First-principles data

HSE06 gives Au4Nb [C2/m, no. 12] a formation energy of 0.0 eV per atom.
PBEsol predicts that LaScZn4 [P6/mmm] (remark: without LO-TO splitting) has a highest zone-center phonon frequency of 212 cm⁻¹.
B3LYP predicts that Zn5MgO6 [P-3m1, no. 164] has a calculated smallest direct gap of 3.531 eV.
HSE06+BSE predicts that ZnMg3O4 [P4/nmm, no. 129] ((001)-plane biaxial strain: -0.75%) has a refractive index at 589 nm with excitons of 1.905.
PBEsol predicts that Mg3ZnSeTeS2 [Pmm2, no. 25] has a volume of 25 Å³ per atom.
HSE06 gives MoTa5 [C2/m, no. 12] a volume of 18 Å³ per atom.
HSE06+D3(BJ) predicts that V2S5 [P21/m] (+0.5% biaxial strain in the (001) plane) has a calculated band gap of 0.5 eV.
r2SCAN+D3(BJ) predicts that CrSiTe3 [R-3, no. 148] (under uniaxial strain of +2.4% in the [1-100] direction, other dimensions fixed) (remark: without LO-TO splitting) has a highest zone-center phonon frequency of 516 cm⁻¹. When CrSiTe3 (R-3) is measured, the highest zone-centre phonon is 518 cm⁻¹ (at a low temperature, by Raman spectroscopy, on a single crystal).